1. Sc2SiGe in Amm2, +1.12% shear strain between [010] and [001]: PBEsol+SOC density of states within about 0.2 eV of the Fermi level 0.518 states/eV per atom, mean Fermi velocity 4.331 10⁵ m/s
2. SrCuSeF in P4/nmm, uniaxial strain ∥ [110]: +1%: r2SCAN calculated smallest direct gap 1.739 eV; vs experiment: SrCuSeF (P4/nmm): band gap 2.8 eV (film, UV-vis-NIR optical transmission)
3. rubidium potassium gold selenide RbKAu₂Se₂ in Amm2: MACE-MPA-0 (machine-learned potential) volume 34 Å³/atom
4. tetragonal perovskite BaPbO₃, +2% biaxial strain parallel to (100): MACE-MPA-0 (machine-learned potential) (remark: without LO-TO splitting) highest zone-center phonon frequency 580 cm-1
5. skutterudite CoSb₃, under 1.5 GPa pressure: DD-RSH-CAM calculated smallest direct gap 1.102 eV; vs experiment: CoSb3 (skutterudite, Im-3) at ambient pressure: band gap 0.23 eV
6. Mn5S2Te3 in R3m: r2SCAN (remark: not the ground state) largest spin moment on one atom 4.595 μB
7. TiCr5 in C2/m, -2.4% biaxial strain in the (010) plane, other dimensions held: WC density of states within about 0.2 eV of the Fermi level 0.610 states/eV per atom, energy relative to the unstrained cell 24.13 meV/atom, mean in-plane stress, positive in tension -14.66 GPa
8. ordered Hf₀.₅Ti₀.₅O₂ in I4₁md: LDA calculated smallest direct gap 2.501 eV